First-principles data

Na2RuCl6 in R-3
functional: r2SCAN+rVV10
maximum local spin moment: 1.422 μB

NiPtBr₆ in No. 148
functional: PBEsol+SOC
remark: not the ground state
maximum local spin moment: 1.193 μB
maximum on-site orbital magnetic moment (absolute value): 0.114 μB

VFeF₆ in No. 148, (0001) plane strained biaxially by +2%, remaining dimensions unchanged
functional: HSE12
maximum local spin moment: 4.314 μB

CaFeOSe in No. 4
functional: PBEsol
remark: doubtful: differences from other cells or methods may come from unequal k-meshes, smearings or other settings
maximum local spin moment: 2.812 μB
observed: CaFeOSe (Cmc21): ordered moment 3.52 μB (for Fe, 5 K, powder neutron diffraction)

Cd₂MnS₃ in No. 186
functional: r2SCANh
remark: not the ground state
maximum local spin moment: 4.508 μB

CoZnI₃Br in No. 1
functional: LDA
maximum local spin moment: 2.239 μB

BaCo₂F₆ in No. 162, +2.4% [112̄0] uniaxial strain
functional: LDA+U
maximum local spin moment: 2.714 μB

spinel Ni₂GeO₄, (001) plane strained biaxially by +2%
functional: PBEsol
maximum local spin moment: 1.562 μB
elastic strain energy: 6.888 meV atom⁻¹
average in-plane normal stress (+ tensile, − compressive): 5.452 GPa
observed: unstrained Ni2GeO4 (cubic, Fd-3m): ordered moment 2.2 μB (for Ni, 4.2 K)

NaFeI₄ in No. 82
functional: r2SCAN50
maximum local spin moment: 4.120 μB

SrCoO₂ in No. 152
functional: r2SCAN+rVV10
maximum local spin moment: 2.442 μB

VGaF₆ in No. 148, (0001) plane strained biaxially by +1.5%
functional: MS2
maximum local spin moment: 1.817 μB

Rb2MoOBr5 in I4mm, on the lattice of Cs2MoOBr5
functional: r²SCAN
maximum local spin moment: 0.477 μB

NiZrO₃ in No. 148, (101̄0) plane strained biaxially by +1.5%
functional: PBEsol+SOC
maximum local spin moment: 1.551 μB
maximum on-site orbital magnetic moment (absolute value): 0.161 μB

Y₆CoO₁₂ in No. 148, at the lattice parameters of Sc₆CoO₁₂
functional: HSE06
remark: doubtful: the run may have ended in a false, metastable or unconverged electronic or spin state
maximum local spin moment: 1.742 μB

VTe₂ in No. 186
functional: HSE12
maximum local spin moment: 1.992 μB

Sc₂NbVSi₂ in No. 115
functional: optB88-vdW
remark: doubtful
maximum local spin moment: 0.158 μB
ΔH_mix relative to ScNbSi (P4/nmm) and ScVSi (P4/nmm): 0.774 meV atom⁻¹

AgMn₂InTe₄ in No. 121
functional: MS0
maximum local spin moment: 4.341 μB

corundum V2O3 in R-3c
functional: HSE06
remark: doubtful: it relaxed to a cell whose proportions differ from the given one's by over 8%
maximum local spin moment: 1.673 μB
observed: ordered moment 1.2 μB (for V)

BaMnSO in No. 11, (010) plane strained biaxially by +2%
functional: r2SCAN+rVV10
maximum local spin moment: 3.883 μB
elastic strain energy: 7.513 meV atom⁻¹
average in-plane normal stress (+ tensile, − compressive): 2.885 GPa

Ba₂TiMnO₆ in No. 225, at the lattice parameters of Ba₂ZrMnO₆
functional: r2SCAN+rVV10
maximum local spin moment: 2.706 μB

Cd2Mn3SSe4 in R3m
functional: PBEsol
remark: not the ground state
maximum local spin moment: 4.368 μB

VS2 in P63mc
functional: HSEsol
maximum local spin moment: 1.101 μB

CuSiSO₂ in No. 26, pressurized to 4 GPa
functional: HSE06
maximum local spin moment: 0.547 μB

VPtO₄ in No. 109
functional: r²SCAN
remark: not the ground state
maximum local spin moment: 0.872 μB